First-principles data

We ran SevenNet-0 (machine-learned potential) on Bi2KO6Sc (R3) and found that its bulk elastic modulus is 87 GPa. We ran r²SCANh on In2S3 (R-3c) (ε_[0001] = -0.75%, uniaxial) and found that its calculated bandgap energy is 1.66 eV. When unstrained In2S3 (I41/amd) is measured, the band gap is 2.12 eV (powder, optical characterisation). When BCePRu2 (Cmcm) is calculated with HISS, the calculated bandgap energy is 0.00 eV. We ran GGA-PBEsol on AlNbNi2 (P4/mmm) (remark: doubtful) and found that its average Fermi velocity is 4.382 10⁵ m/s. We ran HSE06 hybrid DFT on LiGe2P3 (Imm2) and found that its formation enthalpy is -0.21 eV atom⁻¹. When N3Nb3Ti (Immm) is calculated with DFT-LDA, the average volume per atom is 11.2 A^3/atom. We ran HSE06 hybrid DFT on FeZn12 (Im-3) and found that its density of states N(E) averaged over approximately E_F ± 0.4 eV is 0.265 states/eV per atom, its spin polarisation in the vicinity of the Fermi level is 2.98 % and its largest atomic spin magnetic moment is 2.943 μ_B. When CTe2 (Pbcn) (external pressure of 0.5 GPa) is calculated with DSH, the calculated direct band gap is 1.564 eV.